## Mg5Zn3S6SeTe (space group Cm)
SevenNet-l3i5+D3(BJ) (machine-learned potential) results
mean atomic volume: 22.8 Å^3/atom

## B2 TiCo (space group Pm-3m)
MACE-MPA-0 (machine-learned potential) results
mean atomic volume: 13.3 Å^3/atom

## δ-NbNi3
DFT (r2SCAN) results
formation enthalpy: -0.29 eV/atom
measured: formation enthalpy = -130 kJ/mol (give or take 0.049, by calorimetry)

## AlCu (space group C2/m, No. 12), (001) face, film thickness 21.6 Å
rVV10 results
remark: doubtful: it includes the strain energy of another functional's geometry
specific surface energy: 1.18 J/m²

## ZrO2 (space group P42/nmc), (100) surface, 14.3 Å film
DFT (PBE) results
remark: doubtful: the cells may differ in a second way, such as a distortion that only some of them made, so their differences needn't come from the stated change
ionization potential: 5.94 eV

## ordered GeS0.5Se0.5 (space group Cm, No. 8), (010) face, film thickness 7.7 Å
HSEsol results
theoretical smallest valence-to-conduction band gap at the same k-point: 1.347 eV
measured: bulk GeS0.5Se0.5 (alloy, Pnma): smallest direct gap = 1.38 eV (polarised absorption and photoreflectance)

## NiSBr (space group Pmmn, No. 59), two-dimensional crystal, 2-layer slab
DFT-LDA results
density of states N(E) averaged over approximately E_F ± 0.2 eV: 0.627 states/eV per atom

## ordered CdS0.4Se0.2Te0.4 (space group Cm, No. 8), neutral antisite selenium on the tellurium sublattice (site 1 of 2), 30 atoms per supercell
WC results
theoretical energy separation between the highest filled and lowest empty states: 0.034 eV

## RbMnBr3 (rubidium manganese tribromide) (space group P63/mmc, No. 194), (10-10) face, film thickness 6.6 Å
DFT (PBE) results
largest local spin magnetic moment μ_spin: 4.307 μB

## SnP3 (tin triphosphide) (space group R-3m, No. 166), (10-11) face, film thickness 5.4 Å
DFT (PBEsol) results
work function: 4.09 eV

## matlockite (PbFCl) (space group P4/nmm, No. 129), indium incorporated on the lead sublattice, 25% In doping, -1.5% biaxial strain in the (001) plane
DFT-LDA results
remark: doubtful: it relaxed to a cell whose proportions differ from the given one's by over 8%
net μ_spin per cell: 0.000 μB
largest local spin magnetic moment μ_spin: 0.000 μB

## ordered Ge0.5Sn0.5O2 (space group Cmmm, No. 65), (010) face, film thickness 6.6 Å
SevenNet-l3i5 (machine-learned potential) results
specific surface energy: 0.80 J/m²

## TaMoS2Se2 (space group R3m, No. 160), neutral antisite tantalum on the molybdenum sublattice, 24 atoms per supercell
DFT (r2SCAN) results
density of states N(E) averaged over approximately E_F ± 0.4 eV: 0.438 states/eV per atom

## CoAuTl2Al2 (space group R-3m, No. 166)
DFT (PBE) results
density of states N(E) averaged over approximately E_F ± 0.2 eV: 0.567 states/eV per atom

## YBiAl2O6 (space group R32, No. 155)
DFT (PBE) results
cell parameter a: 5.362 Å
unit-cell parameter c: 12.93 Å

## SrSi2 (space group P4332)
PBE+D3(BJ) results
theoretical energy separation between the highest filled and lowest empty states: 0.067 eV